Calculated properties

Q: What does DFT (LDA) give for AgGaS2 [P-6m2]?
A: The density of states within about 0.2 eV of the Fermi level is 0.375 states/eV per atom.

Task: estimate the PET-OMat-S (machine-learned potential) result for Ca3PBi [Pm-3m].
Answer: lowest optical phonon at the zone centre (negative if imaginary) 30.97 cm⁻¹

Task: estimate the DFT (LDA) result for Li3Cd [Fm-3m].
Answer: density of states within about 0.2 eV of the Fermi level 0.430 states/eV per atom and mean Fermi velocity 7.942 10⁵ m/s

Q: What does PBE+U give for KBaNiO3 (potassium barium nickel oxide) [Cmce]?
A: The net magnetic moment is 0.00 μB/atom.

Q: What does DFT-PBE give for the Ag-Pd-Au-Sn compound AgPd6AuSn4 [C2/m] (remark: doubtful: it includes the strain energy of another functional's geometry)?
A: The formation energy is -0.35 eV/atom.

Task: estimate the PBE+U result for Rb2Fe4Zn2O7 (rubidium iron zinc oxide) [P42/mnm].
Answer: largest spin moment on one atom 3.690 μB

Experiment gives MgSiN2 (Pna21) a smallest direct gap of 6.35 eV (film, optical transmittance).
Task: estimate the DFT-HSE06 result for MgSiN2 [P3m1].
Answer: theoretical smallest direct gap 2.755 eV

Task: estimate the rev-vdW-DF2 result for CdGeO4Sn2 [Cm].
Answer: density 6.339 g/cm³, mean distance to the nearest neighbour 2.106 Å, lattice constant a 4.907 Å, lattice constant b 4.651 Å, lattice constant c 11.31 Å and β of the conventional cell 99.22 °

As measured, unstrained FePd3 (Pm-3m) has an ordered moment of 3 μB (for Fe, neutron diffraction).
Q: What does DFT-PBE give for L12 FePd3 ((001)-plane biaxial strain: +2.4%, cell clamped out of plane)?
A: The density of states within about 0.2 eV of the Fermi level is 0.855 states/eV per atom, the mean Fermi velocity is 3.065 10⁵ m/s, the spin polarisation near the Fermi level is -47.28 % and the largest spin moment on one atom is 3.349 μB.

Task: estimate the SevenNet-l3i5 (machine-learned potential) result for Y2Sc2GaN5 [R3m] (remark: without LO-TO splitting).
Answer: highest zone-center phonon frequency 608 cm-1

Task: estimate the DFT-PBEsol result for CGeSi2 [R3m] ((0001)-plane biaxial strain: +3%).
Answer: density of states within about 0.2 eV of the Fermi level 0.073 states/eV per atom, energy relative to the unstrained cell 17.88 meV/atom and mean in-plane stress, positive in tension 5.737 GPa

Task: estimate the SevenNet-l3i5+D3(BJ) (machine-learned potential) result for Ba2Ge [Pnma] (+2% uniaxial strain along [100]).
Answer: energy relative to the unstrained cell 0.849 meV/atom and uniaxial stress, positive in tension 0.359 GPa

Task: estimate the DFT-PBEsol result for BaSrHgP2 (barium strontium mercury phosphide) [P3m1] (lattice fixed to that of BaSrHgAs2) (remark: doubtful).
Answer: density of states within about 0.2 eV of the Fermi level 0.159 states/eV per atom

Task: estimate the PBE+D3(BJ) result for a two-dimensional structure of CaI2 (calcium iodide).
Answer: electron affinity 2.70 eV

Q: What does DFT (LDA) give for Hf3ZrO8 [P-42m]?
A: The mean electron effective mass is 0.82 m_e.

Task: estimate the DFT-PBE result for C2N3Ti5 [C2/m].
Answer: volume 9.8 Å³/atom

Q: What does DFT-HSE06 give for a two-dimensional structure of SnS (tin sulfide)?
A: The ionization energy is 4.99 eV.

Task: estimate the DFT-PBEsol result for N8Si3Zr3 [R-3m].
Answer: mean electron effective mass 0.50 m_e

Q: What does DFT-PBEsol give for InScO3 [P63/mmc] (-0.75% biaxial strain in the (0001) plane)?
A: The lattice constant a is 3.397 Å, the lattice constant c is 12.57 Å, the density is 5.492 g/cm³, the mean distance to the nearest neighbour is 2.072 Å, the shortest distance from Sc to its first shell of neighbours is 1.961 Å and the longest distance from Sc to its first shell of neighbours is 2.109 Å.

Q: What does MACE-MPA-0 (machine-learned potential) give for Ag7CuNi4Sn4 [Pm] (-2% biaxial strain in the (010) plane)?
A: The volume is 16.6 Å³/atom.

Q: What does GFN1-xTB (tight binding) give for MoS2Se2W [P-6m2] (uniaxially strained by -1% along [1-100])?
A: The lowest optical phonon at the zone centre (negative if imaginary) is 20.49 cm⁻¹.

Q: What does DFT-PBEsol give for ZrWAlC (zirconium tungsten aluminum carbide) [P-3m1] (P3m1-type order, 17% pairs of dissimilar atoms)?
A: The formation energy is -0.39 eV/atom.

Task: estimate the DFT-PBE result for C2SiZr [P63mc].
Answer: theoretical band gap 0.88 eV

Task: estimate the PET-OMat-S (machine-learned potential) result for Fe5CoSe6 (iron cobalt selenide) [P-3m1] (uniaxially strained by +1.5% along [11-20]).
Answer: energy relative to the unstrained cell 0.594 meV/atom and uniaxial stress, positive in tension 0.816 GPa